Calculated properties

| Crystal | Symmetry | measured | Functional | Remark | V/N [A^3/atom] |
|---|---|---|---|---|---|
| scandium gallium nitride ScGaN$_2$ | R-3m | - | MACE-MPA-0 (machine-learned potential) | - | 10.5 |
| Na-Au compound Na$_2$Au | I4/mcm | volume = 25.31 Å³/atom (diffraction) | DFT-PBE | - | 25.7 |
| Ta$_3$CN$_2$ | Amm2 | - | DFT-PBEsol | - | 11.5 |
| Co2Pd | I4/mmm | - | DFT-PBEsol | - | 11.9 |
| KAgNa$_2$Ti$_2$O$_6$ | C2 | - | SevenNet-0 (machine-learned potential) | - | 14.4 |
| Al$_3$As$_2$P | Cmc2$_1$ | - | PBE+D3 | - | 22.6 |
| Al$_3$GaAs$_2$Sb$_2$ | Pmm2 | - | PBE+D3(BJ) | - | 26.2 |
| barium zirconium telluride BaZrTe$_6$ | Amm2 | - | PBE+D3(BJ) | - | 30.4 |
| PtPdGeSi | Pmn2$_1$ | - | MACE-MPA-0 (machine-learned potential) | - | 15.8 |
| Hf3S3Te2Se | P31m | - | PBE+D3(BJ) | - | 24.6 |
| rubidium cadmium fluoride RbCdF$_3$ | Pm-3m | - | revPBE+D3 | - | 18.6 |
| gallium niobium oxide GaNbO$_4$ | Cmmm | GaNbO4 (C2): volume = 12.59 Å³/atom (diffraction) | DFT-PBEsol | - | 10.9 |
| Li2H2SO5 | P21 | volume = 10.33 Å³/atom (diffraction) | r²SCAN+D4 | - | 9.9 |
| palladium aluminum oxide PdAl$_2$O$_4$ | Fd-3m | - | PET-OMat-S (machine-learned potential) | - | 10.7 |
| tetragonal NaNbO$_3$ | P4/mbm | NaNbO3 (Pbcm): volume = 11.89 Å³/atom (diffraction) | DFT-PBEsol | - | 11.8 |
| Ca$_4$SbAsSe | P3m1 | - | DFT-PBEsol | - | 32.1 |
| Sn2S3Se | Pmc21 | - | PET-MAD-S 1.6+D3(BJ) (machine-learned potential) | - | 23.8 |
| TlGaSeTe | R3m | - | MACE-MPA-0+D3(BJ) (machine-learned potential) | doubtful: it relaxed to a cell whose proportions differ from the given one's by over 8% | 28.6 |
| tetragonal BiOI | - | volume = 24.34 Å³/atom (295 K, diffraction) | PBE+D3(BJ) | - | 24.3 |
| Co4HfZrSi4 | Cmmm | - | DFT-PBEsol | - | 13.1 |
| silver iron arsenide AgFeAs | P4/nmm | - | DFT-PBEsol | - | 14.8 |
| Mg3ZnSn2Si2O12 | R3 | - | rigid-ion Morse (force field) | - | 10.3 |
| scandium niobium silicide ScNbSi$_2$ | Pmn2$_1$ | - | PET-OMat-S (machine-learned potential) | - | 16.6 |
| Ti-Ag compound Ti$_2$Ag | I4/mmm | - | EAM (force field) | - | 17.9 |
| CuS2 | Pnnm | CuS2 (P21): volume = 15.50 Å³/atom (293 K, diffraction) | DFT-PBE | - | 16.8 |
| AlTaO4 | C2/m | volume = 11.73 Å³/atom (diffraction) | DFT-r2SCAN | - | 11.8 |
| Y2OTe2 | P-6m2 | - | DFT-PBE | - | 27.9 |
| Ti-Ag compound TiAg$_3$ | Imm2 | - | DFT-PBE | - | 17.6 |
| Sb$_2$AsClBr$_2$ | Pmn2$_1$ | - | MACE-MPA-0+D3(BJ) (machine-learned potential) | - | 28.7 |
| zinc blende AlP | F-43m | - | GFN1-xTB (tight binding) | - | 21.5 |
| HfTiS$_2$Se$_2$ | P2/m | - | PBE+D3(BJ) | - | 21.2 |
| rutile GeO$_2$ | - | volume = 9.22 Å³/atom (diffraction) | PET-MAD-S 1.6 (machine-learned potential) | - | 9.3 |